{"compound": "Cd2BaCs2Se4", "space_group": "C2/m", "method": "BEEF-vdW", "cell volume per atom [Å³/atom]": 38}
{"compound": "roquesite (copper indium sulfide)", "system": "+3% biaxial (001) strain at constant perpendicular cell length", "measured": "unstrained CuInS2 (chalcopyrite, I-42d): band gap = 1.53 eV", "method": "evGW0@r2SCAN", "theoretical bandgap [eV]": 0.3}
{"compound": "ScZrV2Bi2", "space_group": "I4mm", "method": "r2SCAN", "lowest zone-center optical phonon frequency (negative if imaginary) [cm^-1]": 73.70}
{"compound": "Sc3PtIn2", "space_group": "P4/mmm", "method": "WC", "remark": "doubtful", "DOS within ~0.2 eV of E_F [states/eV per atom]": 0.627}
{"compound": "Zn2Hg2CdSe5", "space_group": "R3m", "method": "PBEsol", "elastic tensor component C44 [GPa]": 15.62, "Poisson's ratio ν_H in the Hill approximation": 0.354, "longitudinal sound velocity v_l (polycrystalline) [km/s]": 3.445, "transverse sound velocity v_t of the polycrystalline aggregate [km/s]": 1.639, "Debye temperature from elastic constants [K]": 185.2}
{"compound": "HfSn2SiS2Se6", "space_group": "Cm", "method": "rev-vdW-DF2", "remark": "doubtful: it includes the strain energy of another functional's geometry", "energy relative to the composition-weighted average of SnHfSSe3 and SnSiSSe3 in their P3m1 forms [meV per atom]": 33.98}
{"compound": "PtRuSc2", "space_group": "P4/mmm", "system": "(100) biaxial strain, ε = +3%", "method": "SOGGA", "lowest zone-center optical phonon frequency (negative if imaginary) [cm^-1]": 119.0}
{"compound": "Hf3ZrN", "space_group": "Pm-3m", "method": "SCAN", "cell volume per atom [Å³/atom]": 18}
{"compound": "Sr2IBr3", "space_group": "P-4m2", "method": "r2SCAN", "cell volume per atom [Å³/atom]": 36}
{"compound": "Ir2NiMn3Hf6", "space_group": "Immm", "method": "PBEsol", "DOS within ~0.4 eV of E_F [states/eV per atom]": 0.574, "near-E_F spin polarization [%]": -0.45, "Hill shear modulus [GPa]": 79.24, "modulus of elasticity (Hill average) [GPa]": 209.3, "frequency of the highest optical mode at Γ in the computed cell [cm^-1]": 221.2, "largest atomic spin magnetic moment [μB]": 0.152}
{"compound": "B2Al2PSb2As", "space_group": "C2", "method": "PET-OMAD-S (machine-learned potential)", "Hill shear modulus [GPa]": 47.55, "modulus of elasticity (Hill average) [GPa]": 119.8, "Poisson's ratio ν_H in the Hill approximation": 0.260, "empirical Vickers hardness estimate [GPa]": 7.181, "longitudinal sound velocity v_l (polycrystalline) [km/s]": 5.712, "transverse sound velocity v_t of the polycrystalline aggregate [km/s]": 3.252}
{"compound": "Cu2MoTi3", "space_group": "P4/mmm", "method": "MS-B86bl", "DOS within ~0.4 eV of E_F [states/eV per atom]": 1.083}
{"compound": "epsilon-molybdenum trioxide", "measured": "MoO3 (orthorhombic alpha-MoO3, Pnma): smallest direct gap = 3.2 eV (nanostructure, diffuse reflectance spectroscopy)", "method": "HSE06", "theoretical minimum vertical band gap [eV]": 4.239}
{"compound": "B2CS", "space_group": "I-42d", "method": "DD-r2SCANH", "theoretical minimum vertical band gap [eV]": 2.419}
{"compound": "beta-tungsten monoboride", "space_group": "Cmcm", "system": "ε_[010] = +2.4%, uniaxial", "method": "PBEsol", "lowest zone-center optical phonon frequency (negative if imaginary) [cm^-1]": 147.4}
{"compound": "AuK2H5", "space_group": "I4mm", "method": "PBEsol", "elastic tensor component C13 [GPa]": 9.95, "elastic tensor component C33 [GPa]": 24.14, "elastic tensor component C44 [GPa]": 8.65, "Poisson's ratio ν_H in the Hill approximation": 0.267, "longitudinal sound velocity v_l (polycrystalline) [km/s]": 2.713, "transverse sound velocity v_t of the polycrystalline aggregate [km/s]": 1.530}